Computed values

| Compound | Symmetry | Case | expt. | Method | Result |
|---|---|---|---|---|---|
| Ag₂MgSiS₄ | Pc, monoclinic | - | - | r2SCAN | electronic permittivity by r2SCAN 5.17 |
| Dy₁₀Sn₃Sb₃ | P6̄2m, hexagonal | - | - | r2SCAN+rVV10 | shear modulus 46 GPa; Young's modulus 114 GPa |
| ordered Mg₀.₈Zn₀.₂O | C2/m, monoclinic | - | - | a fit to the RPA's screening (on r2SCAN's bands) | inverse range of the screening 1.47 Å⁻¹ |
| La₃Sb₂Te | Immm, orthorhombic | element: Sb | - | r2SCAN+rVV10 | range of the isomer shifts of ¹²¹Sb's sites 0.00 mm/s; quadrupole coupling of ¹²¹Sb 0.50 mm/s |
| Ca₄GaNbO₈ | P2₁/c, monoclinic | - | - | r2SCAN | net moment 0.0 μB per atom |
| Sc7Ge2Te2 | Imm2 | - | - | r2SCAN | surface energy of the lowest termination of the easiest face 0.40 J/m²; work function of the lowest termination of the easiest face 4.04 eV |
| Sr₃PdSb₂ | Pnma, orthorhombic | carriers: electrons | - | HSE06 with spin-orbit coupling where it matters, over all directions | mean electron mass 0.64 electron masses |
| Hf2Al3C4 | P63/mmc | (0001) surface | - | the study of adsorption in HSE06+D4 (starting from r2SCAN's structures) | adsorption energy of O by HSE06+D4 -1.45 eV |
| BiBO₃ | P2₁/c, monoclinic | substitutional Si impurity at the B site (SiB) | - | the study of a defect in HSE06 (in r2SCAN+rVV10's lattice) | defect's acceptor level by HSE06, above the valence-band top 3.34 eV |
| SrMo2O5(SeO3)2 | P-1 | (100) surface | - | r2SCAN | ionization potential 7.7 eV |
| brookite (TiO₂) | - | substitutional Y impurity at the Ti site (YTi) | - | the study of a defect (r2SCAN, against HSE06's band edges) | defect's formation energy in mid-gap, under the growth that favours it 1.57 eV; defect's formation energy in mid-gap on its cheapest site, under the growth that favours it 1.57 eV |
| CoSbTe | P2/m, monoclinic | - | CoSbTe (marcasite type, Pnnm): density = 8.11 g/cm³ (298 K, X-ray density) | r2SCAN+rVV10 | density 8.25 g/cm³; energy above competing phases 41 meV/atom; cohesive energy 3.59 eV/atom; states at Fermi level 0.22 per eV per atom |
| Ba(SCN)₂ | C2/c, monoclinic | - | volume = 21.29 Å³/atom (diffraction) | r2SCAN+rVV10 | volume 21 Å³ per atom |
| ZrTaN2 | P4/mmm | (100) surface | - | LDA | work function 2.8 eV |
| BaZnSnS₄ | Fdd2, orthorhombic | - | volume = 26.78 Å³/atom (diffraction) | r2SCAN+rVV10 | volume 26 Å³ per atom |
| Th₂Os₂Ga | C2/c, monoclinic | - | - | r2SCAN+rVV10 | surface energy of the lowest termination of the easiest face 1.54 J/m²; work function of the lowest termination of the easiest face 3.65 eV |